Simulation summary

| Compound | Symmetry | measured | Method | Remark | Calculated E$_{gap}$ [eV] |
|---|---|---|---|---|---|
| Nb$_3$AsTe$_3$ | P6$_3$/m, #176 | - | r²SCAN | - | 0.00 |
| KAgNpS$_3$ | Cmcm, #63 | - | r²SCAN | - | 0.91 |
| calcium iridate | Pnma, #62 | CaIrO3 (post-perovskite, Cmcm): band gap 0.34 eV (resistivity) | r²SCAN | - | 0.00 |
| Cs$_3$MnO$_3$ | P-1, #2 | - | r²SCAN+U | - | 2.07 |
| Tl$_2$MnHf$_2$Se$_6$ | C2/m, #12 | - | r²SCAN+rVV10 | - | 1.17 |
| BaSr$_3$O$_4$ | Cmmm, #65 | - | r²SCAN | - | 3.17 |
| Rb$_2$MnP$_2$S$_6$ | P2$_1$/c, #14 | - | r²SCAN+rVV10 | - | 2.24 |
| NaZr$_2$TiF$_{11}$ | C2/m, #12 | - | r²SCAN+U | - | 1.12 |
| LaCrSbO$_6$ | Cc, #9 | - | r²SCAN+U | - | 1.14 |
| SbSeS5 | P1 | - | r²SCAN+rVV10 | - | 1.78 |
| Sr$_2$ScCrAsO$_3$ | P4/nmm, #129 | - | r²SCAN | - | 0.00 |
| alpha-cobaltous iodide | P-3m1, #164 | - | r²SCAN+U+rVV10 | - | 2.00 |
| Ba$_4$HfRu$_3$O$_{12}$ | R-3m, #166 | - | r²SCAN | - | 0.34 |
| BaVTeO$_6$ | P-31c, #163 | - | r²SCAN | - | 1.00 |
| Co$_2$Si(P$_2$O$_7$)$_2$ | C2/c, #15 | - | r²SCAN+U | - | 3.75 |
| SrCa$_3$V$_4$O$_{12}$ | Pm, #6 | - | r²SCAN+U | - | 0.30 |
| MgC2S2O6F6 | R-3 | - | r²SCAN+rVV10 | - | 7.69 |
| delta1-molybdenum mononitride | - | MoN (phase not stated): band gap 0 eV (a metal, no gap) | r²SCAN | - | 0.00 |
| TlMnZrF$_7$ | Cmcm, #63 | - | r²SCAN+U | - | 4.64 |
| BaNd$_2$MnS$_5$ | I4/mcm, #140 | - | r²SCAN | 4f levels left out | 1.41 |
| Li$_3$Al(BO$_3$)$_2$ | P-1, #2 | - | r²SCAN | - | 5.72 |
| Mg$_3$MnN$_4$ | Pmn2$_1$, #31 | - | r²SCAN | - | 0.00 |
| Ba$_3$AgUS$_6$ | R-3c, #167 | - | r²SCAN+rVV10 | - | 1.42 |
| Ba2CaB6O12 | R-3c | Ba2CaB6O12 (R-3): optical gap 6.97 eV (single crystal, UV transmission cutoff) | r²SCAN | - | 5.64 |
| Ag3(AsF6)F6 | P-1 | - | r²SCAN | - | 0.24 |
| Na$_3$Y(CO$_3$)$_3$ | Ama2, #40 | - | r²SCAN | - | 5.71 |
| Gd2CCl | R-3m | - | r²SCAN | - | 0.00 |
| In$_4$Sb$_2$S$_9$ | P-3c1, #165 | - | r²SCAN | - | 1.14 |
| Cu$_2$HgSiSeS$_3$ | Cm, #8 | - | r²SCAN | - | 0.59 |
| SrAl$_2$Sb$_2$O$_7$ | R32, #155 | - | r²SCAN | - | 3.73 |
| Sr2PbO4 | Pbam | band gap 1.75 eV (orthorhombic Pbam, powder, 300 K, UV-Vis diffuse reflectance) | r²SCAN | - | 1.87 |
| Sr2WO5 | C2/c | Sr2WO5 (Pna21): band gap 4.0 eV (powder, UV-vis diffuse reflectance) | r²SCAN | - | 2.86 |